DFT results

* tetragonal YSc2InN4 (I4/mmm), V_N⁰ center (next to 1 In, 4 Sc and 1 Y), 32 atoms/cell: r2SCAN average nearest-neighbor outward relaxation at the defect site 0.052 Å, largest host-atom relaxation distance 0.210 Å
* Ag2NiSn, (100) surface slab, slab thickness of about 9 Å, indexed in the ordered cell, Ni atoms nearest the surface replaced with Co: PBE magnetic moment per atom 0.16 μB/atom
* monoclinic Co5Cu (Cm): PBE E_form 0.07 eV/atom
* rhombohedral ordered Hg0.2Zn0.8S (R3m), (11-20) face, film thickness 7.7 Å: SevenNet-0 (machine-learned potential) surface energy per unit area 0.34 J m⁻²
* tetragonal caesium tetrachloropalladate(II) (P4/mmm), V_Pd⁰ center, 28-atom host supercell, chemical potentials taken from the elemental phases: PBE (remark: doubtful: it includes the strain energy of another functional's geometry) energy of formation 3.41 eV
* trigonal PtSeTe (P3m1), freestanding sheet, 4 monolayers: rev-vdW-DF2 (remark: doubtful) E_vac − E_F 5.41 eV
* PtTe2, sheet: LDA electron affinity (EA) 4.26 eV
* cubic Ta3V (Fm-3m): PBE DOS within ~0.4 eV of E_F 1.401 states/eV per atom
* tetragonal Si2CGe (P-4m2), V_C⁰ center, -1% biaxial epitaxial strain on (001) (ordered-phase indexing), 32-atom simulation cell, elemental phases as reference: r2SCAN+rVV10 (remark: doubtful: it includes the strain energy of another functional's geometry) energy of formation 1.01 eV
* MnP-type NiSi (Pnma), (100) surface, 5.1 Å film: r2SCAN electronic density of states at the Fermi level N(E_F) 0.770 states/eV per atom
* 2H-germanium, H_i⁰ center, 36-atom host supercell, chemical potentials taken from the elemental phases: SevenNet-l3i5 (machine-learned potential) energy of formation 0.83 eV
* Li2O (Fm-3m), (111) surface, 10.6 Å film: r2SCAN electron affinity (EA) 0.71 eV
* tantalum(III) nitride, (10-10) surface slab, thickness ≈ 7 Å, V substituted for the outermost Ta: r2SCAN+SOC calculated E_gap 0.00 eV
* rhombohedral InGaPAs (R3m), V_Ga⁰ center, 28-atom host supercell, chemical potentials taken from the elemental phases: RPBE (remark: doubtful: it includes the strain energy of another functional's geometry) energy of formation 1.72 eV
* orthorhombic MoCo2B4 (Immm): r2SCAN V/N 8.1 Å3/atom [observed: volume 8.34 Å³/atom (diffraction)]
* TaWSi4 (Cmmm), (010) surface, 15.9 Å film: PW91 DOS within ~0.2 eV of E_F 0.341 states/eV per atom
* orthorhombic ordered Ge0.5Si0.5O2 (C222_1), In_Ge center, substitution level 1/4: HSEsol calculated largest eigenvalue gap in the neighborhood of the Fermi level 5.434 eV, calculated HOMO-LUMO energy gap ΔE_HL 0.000 eV
* TiSSe, P_S center in a sheet, substitution level 1/12: PBE calculated HOMO-LUMO energy gap ΔE_HL 0.000 eV
* RbLiF2 (C2/c): PBEsol V/N 15.5 Å3/atom [observed: volume 15.92 Å³/atom (diffraction)]
* alpha-cristobalite SiO2 (P43212), (001) surface, 5.3 Å film: LDA calculated E_g (direct) 3.305 eV [observed: bulk SiO2 (P42/mnm): optical gap 8.75 eV (single crystal, 290 K, optical absorption threshold)]
* Ti2WSi6 (C222), (001) surface, 6.5 Å film: r2SCAN DOS within ~0.2 eV of E_F 0.803 states/eV per atom
* rhombohedral ordered Cd0.2Zn0.8S (R3m), (11-20) face, film thickness 7.7 Å: r2SCAN (remark: doubtful: it includes the strain energy of another functional's geometry) surface energy per unit area 0.48 J m⁻²
* orthorhombic SnGeTiSiO8 (Imm2), P_O center (next to 1 Ge, 1 Si and 1 Ti), substitution level 1/24: RPBE (remark: doubtful: it includes the strain energy of another functional's geometry) substitution energy 5.22 eV
* tetragonal K2NaCl3 (I4/mmm), (110) face, film thickness 12.4 Å: LDA ionization energy 6.46 eV
* HfZr2N3 (P-3m1), (10-10) surface, 5.6 Å film: PET-OMAD-S (machine-learned potential) surface energy per unit area 2.85 J m⁻²
* orthorhombic HfPtSi (Pnma): optB86b-vdW calculated E_gap 0.00 eV
* HfTi2Nb3C6 (C2/m): PW91 DOS within ~0.4 eV of E_F 0.307 states/eV per atom
* orthorhombic Hf2ZrTi2N5 (Imm2): PET-OMat-S (machine-learned potential) Hill shear modulus 140.6 GPa, E_VRH 355.0 GPa, Poisson's ratio (Voigt–Reuss–Hill average) 0.262, isotropic aggregate V_P 6.868 km s⁻¹, S-wave velocity of the polycrystalline material 3.898 km s⁻¹, Debye characteristic temperature from elastic data 579.9 K
* trigonal ordered InSe0.75S0.25 (P3m1), V_Se⁰ center (site 3 of 3), 32-atom host supercell, chemical potentials taken from the elemental phases: LDA (remark: doubtful: it includes the strain energy of another functional's geometry) energy of formation 2.41 eV
* A-type Y2O3 (P-3m1), (11-20) surface, 3.6 Å film: LDA surface energy per unit area 1.54 J m⁻² [observed: Y2O3 (cubic, Ia-3): mean surface energy 1.66 J/m² (surface enthalpy)]
* hexagonal In2Bi (P6_3/mmc), (10-10) face, film thickness 9.5 Å: LDA (remark: doubtful: it includes the strain energy of another functional's geometry) surface energy per unit area 0.48 J m⁻²
* baddeleyite-type NbNO: RPBE (remark: doubtful: it includes the strain energy of another functional's geometry) E_form -1.57 eV/atom